ordered MgPbAs1.5P0.5 (space group R3m, No. 160) | PET-MAD-S 1.6 (machine-learned potential) | volume per atom: 29 Å^3/atom
ordered CuIn0.5Al0.5O2 (space group P2/m, No. 10) | r²SCAN (remark: doubtful: it includes the strain energy of another functional's geometry) | formation enthalpy: -1.8 eV per atom
Ca3GeS (space group Imma), -4.5% uniaxial strain along [010], other dimensions held | r²SCAN | ΔE vs. the undeformed cell: 11.80 meV atom⁻¹ | uniaxial stress σ (positive in tension): -3.162 GPa
MoRu (space group P-6m2), -2% uniaxial strain along [11-20] | MACE-MPA-0 (machine-learned potential) | ΔE vs. the undeformed cell: 4.667 meV atom⁻¹ | uniaxial stress σ (positive in tension): -5.132 GPa
In2GaAlN4 (space group Pm), +2% uniaxial strain along [001] | PET-MAD-S 1.6 (machine-learned potential) | ΔE vs. the undeformed cell: 3.536 meV atom⁻¹ | uniaxial stress σ (positive in tension): 4.274 GPa
Al4N3P (space group P-43m, No. 215) | r²SCAN (remark: without LO-TO splitting) | highest Γ-point phonon frequency: 603 1/cm
CoNi3Si8 (cobalt nickel silicide) (space group P4/mmm, No. 123), (001) in-plane biaxial strain of +2% | GFN1-xTB (tight binding) | ΔE vs. the undeformed cell: 3.318 meV atom⁻¹ | half-trace of the in-plane stress tensor (compression negative): 1.580 GPa
Pt-Ni-Al compound Pt3NiAl4 (space group R3, No. 146), -1.5% axial strain in the [11-20] direction | GGA-PBE | unit-cell parameter c: 8.444 Å | volumetric mass density: 10.96 g cm⁻³ | mean NN distance: 2.531 Å | shortest Pt nearest-neighbour distance: 2.514 Å | maximum distance from Pt to its first-shell neighbors: 3.054 Å | average transverse strain: 0.497 %
4H-Ge | GFN1-xTB (tight binding) | volume per atom: 24 Å^3/atom [measured: Ge (Fd-3m): volume = 22.63 Å³/atom (298 K, diffraction)]
ordered GaP0.5Sb0.5 (space group R3m, No. 160), under an applied pressure of 8 GPa | GGA-PBEsol | volume per atom: 22 Å^3/atom
CSiO4 (space group P-6m2) | LDA (remark: doubtful) | directionally averaged hole effective mass (harmonic mean): 1.868 mₑ
CoNi4Si10 (cobalt nickel silicide) (space group Immm, No. 71) | PET-OMat-S (machine-learned potential) | volume per atom: 13 Å^3/atom
Re3Mn3In2C2 (space group P-4m2), -3% biaxial strain in the (001) plane | SCAN (remark: not the ground state) | magnetization M: 0.9 μB per atom
ordered Sr0.5Ba0.5ZrO3 (space group P4/mmm, No. 123) | rigid-ion Morse (force field) | volume per atom: 15 Å^3/atom
Ta3CN2 (space group P-6m2) | GGA-PBEsol | volume per atom: 11 Å^3/atom
HfSiO4 (space group I-4m2, No. 119), +1.5% biaxial strain in (001), no Poisson relaxation | LDA | static dielectric constant κ: 23 [measured: unstrained HfSiO4 (amorphous): static permittivity = 11]